{"compound": "monoclinic BaC2O4·H2O", "space_group": "C2/m", "method": "HSE06", "V/N [Å3/atom]": 12.0, "expt.": "volume 11.55 Å³/atom (293 K, diffraction)"}
{"compound": "orthorhombic HoIrGe", "space_group": "Pnma", "method": "r²SCAN", "V/N [Å3/atom]": 18.4}
{"compound": "orthorhombic CaNi5Si3", "space_group": "Pnma", "method": "r²SCAN", "V/N [Å3/atom]": 12.8}
{"compound": "orthorhombic HfSi2O6", "space_group": "Ibam", "method": "r²SCAN", "V/N [Å3/atom]": 16.3}
{"compound": "Mg4ZnO5", "space_group": "I4/m", "method": "r2SCAN+rVV10", "V/N [Å3/atom]": 9.3}
{"compound": "TaNbS4", "space_group": "Pmmn", "method": "r2SCAN+D4", "V/N [Å3/atom]": 19.8}
{"compound": "orthorhombic ScCd5", "space_group": "Cmmm", "method": "r²SCAN", "V/N [Å3/atom]": 21.3}
{"compound": "monoclinic Mg6PdIn3", "space_group": "P21/m", "method": "r2SCAN+rVV10", "V/N [Å3/atom]": 20.8}
{"compound": "tetragonal AgZn2GaSe4", "space_group": "I-42m", "method": "HSE06", "V/N [Å3/atom]": 24.1}
{"compound": "In3PTe3", "space_group": "Pmn21", "method": "r2SCAN+rVV10", "V/N [Å3/atom]": 32.7}
{"compound": "trigonal Ce3BiTe2", "space_group": "P-3m1", "method": "r2SCAN+rVV10", "V/N [Å3/atom]": 33.8}
{"compound": "monoclinic Ca7CuV8O16", "space_group": "C2", "method": "HSE06", "V/N [Å3/atom]": 11.3}
{"compound": "monoclinic HgReO4", "space_group": "P21/c", "method": "r2SCAN+rVV10", "V/N [Å3/atom]": 16.4}
{"compound": "rhombohedral Hg2NiTeO6", "space_group": "R-3", "method": "r2SCAN+U+rVV10", "V/N [Å3/atom]": 11.8}
{"compound": "YAgSe2", "space_group": "P212121", "method": "r2SCAN+rVV10", "V/N [Å3/atom]": 24.5}
{"compound": "CrMo17N36", "space_group": "R3m", "method": "r²SCAN", "V/N [Å3/atom]": 9.4}